- Sc3AlO (Pm-3m), neutral B interstitial, 40-atom cell, from the pure elements: HSE06 (remark: doubtful: it includes the strain energy of another functional's geometry) formation energy E_f 0.26 eV
- Hf2TiGeO8 (P2), neutral Ti interstitial, 36-atom cell: HISS calculated energy gap between occupied and unoccupied states 2.475 eV, net spin magnetization integrated over the cell 2 μB, maximum atom-resolved spin moment 0.736 μB
- (11-20)-oriented FrLuS2 surface (#166), 4.0 Å thick layer: r2SCAN calculated smallest direct gap 3.290 eV
- Sn3Ge7Si6 (Cm), neutral Ge-on-Si antisite (site 6 of 6), 48-atom cell, from the pure elements: HSE06 (remark: doubtful: it includes the strain energy of another functional's geometry) formation energy E_f -0.08 eV
- (100)-oriented HgZn2SSe2 surface (#119), 8.0 Å thick layer: N12-SX calculated bandgap energy 1.93 eV
- alpha-PbO2-type GeO2: TM V/N 9.3 Å³/atom; vs observed: GeO2 (P42/mnm): volume 9.22 Å³/atom (diffraction)
- PbFI (#129): HSEsol calculated bandgap energy 2.47 eV
- In3GaAl2Sb6 (P2), Tl substituting for In (site 1 of 2), 1 in 6: HSE06 (remark: doubtful: it includes the strain energy of another functional's geometry) ΔE_sub 0.66 eV
- ScFeGe (I4/mmm): HSE06 calculated bandgap energy 0.00 eV
- (100)-oriented CsBi2F7 surface (#65), 14.5 Å thick layer: HSE06 surface energy 0.21 J m⁻²
- BaFeO6I (#149): r2SCAN (remark: not the ground state) heat of formation -1.50 eV atom⁻¹
- Cd4AlZn7S12 (#156), dopants on mutually distant sites: MACE-MPA-0+D3(BJ) (machine-learned potential) binding energy Eb of the defect pair (negative for attraction) 0.104 eV